First-principles data

crystal & space group & system & theory & remark & volume [Å³ per atom] & experiment \\
\hline
CuPdCa$_2$N$_2$ & Pmmm & - & GGA-PBEsol & doubtful: it relaxed to a cell whose proportions differ from the given one's by over 8% & 15.5 & - \\
Cu$_2$YMg & P6$_3$/mmc & - & GGA-PBEsol & - & 18.1 & - \\
Cu4Zn2Sn2Se7S & P1 & - & GGA-PBEsol & - & 22.2 & - \\
ordered NbAs$_{0.125}$P$_{0.875}$ & Cmm2 & under an applied pressure of 3 GPa & r²SCAN & - & 15.9 & - \\
Al$_2$SrO$_4$ & Pnma & under an applied pressure of 10 GPa & vdW-DF3-opt1 & - & 9.7 & Al2SrO4 (P21) at ambient pressure: volume 13.71 Å³/atom (diffraction) \\
AlZnMg$_6$ & Amm2 & - & GGA-PBEsol & - & 20.3 & - \\
Ga7As6Sb & R3m & - & GFN1-xTB (tight binding) & - & 24.8 & - \\
Lu$_3$AcO$_6$ & Cm & - & GGA-PBEsol & - & 13.9 & - \\
PdLiCsF$_6$ & P312 & - & SOGGA & - & 17.3 & - \\
Co2GaGe & Fm-3m & +1.5% biaxial strain in the (001) plane & HSEsol & - & 11.7 & - \\
Pt$_2$Ru & C2/m & - & HSEsol & - & 14.2 & - \\
NaCsS & R$\bar{3}$m & - & HSE & - & 35.4 & NaCsS (P4/nmm): volume 30.43 Å³/atom (diffraction) \\